Calculations on Li2BaSnS4 [I-42m] with HSE yield a calculated least direct gap of 3.58 eV. Experimentally, it has a band gap of 3.07 eV (powder).

With HSEsol, we obtain for ThTe2Se [P21/m] a calculated least direct gap of 1.10 eV and a density of 7.28 g/cm³.

Calculations on CaYTi2O6 [P21] with r2SCAN+U yield a calculated least direct gap of 0.89 eV.

With HSE, we obtain for KTlTe2 [I4/mcm] a calculated least direct gap of 1.02 eV.

Calculations on GdHS [P-6m2] with GGA-PBE yield a calculated least direct gap of 1.64 eV.

Calculations on YCuTeSe [Pnma] with HSE yield a calculated least direct gap of 1.64 eV.

Calculations on CuPN2 [Pna21] with r2SCANh yield a calculated least direct gap of 3.44 eV, a density of 5.30 g/cm³ and an energy above competing phases of 20 meV/atom.

Calculations on HoBi2O4I [P4/mmm] with GGA-PBE (remark: 4f levels left out) yield a calculated least direct gap of 1.80 eV.

With HSE, we obtain for Si4As2S11 [C2] a calculated least direct gap of 3.64 eV.

Calculations on SrI2 (strontium iodide) [Fm-3m] with r2SCANh yield a calculated least direct gap of 4.15 eV, a calculated band gap with spin-orbit coupling of 4.11 eV, a density of 4.37 g/cm³ and an energy above competing phases of 53 meV/atom. As measured, SrI2 (Pbca) has a density of 4549 kg/m³ (298 K).

Calculations on NbOI2 (niobium oxide diiodide) [C2] with r2SCAN+rVV10 yield a calculated least direct gap of 1.09 eV.

With HSE, we obtain for LiZrAsS [P3m1] a calculated least direct gap of 1.42 eV and a density of 4.04 g/cm³.

Calculations on RbLiZnSe2 [I-4m2] with HSEsol yield a calculated least direct gap of 2.91 eV, a density of 4.44 g/cm³ and an energy above competing phases of -37 meV/atom.

With r2SCAN0, we obtain for SrCa2F6 [P-3m1] a calculated least direct gap of 10.59 eV, a density of 3.67 g/cm³ and an energy above competing phases of 13 meV/atom.

With GGA-PBE, we obtain for La2Mg3Bi4 [P-3m1] a calculated least direct gap of 0.41 eV.

With HSE, we obtain for AgSbS2 [Cc] a calculated least direct gap of 1.10 eV. Experiment gives it a band gap of 1.72 eV (miargyrite, monoclinic, powder, diffuse reflectance spectroscopy).

Calculations on CaSiF6 (calcium fluorosilicate) [P312] with HSE yield a calculated least direct gap of 10.26 eV.

Calculations on NaAg5F4 [I4mm] with HSE yield a calculated least direct gap of 3.38 eV, a density of 5.50 g/cm³ and an energy above competing phases of 140 meV/atom.

With r2SCAN+rVV10, we obtain for Ba2Mn2BiSb3 [Imm2] a calculated least direct gap of 0.13 eV.

With r2SCANh, we obtain for LiAgFeF6 [P42nm] a calculated least direct gap of 1.75 eV and a density of 4.39 g/cm³.

Calculations on BaNi2TeO6 [P312] with r2SCAN+U yield a calculated least direct gap of 2.96 eV.

Calculations on Na3LaSb2 [Pmn21] with HSE yield a calculated least direct gap of 1.39 eV.

With HSE, we obtain for Hf2NbO6Br [P1] a calculated least direct gap of 2.19 eV.

With PBE0, we obtain for cubic calcium hexafluorozirconate a calculated least direct gap of 10.12 eV, a density of 2.61 g/cm³ and an energy above competing phases of -36 meV/atom.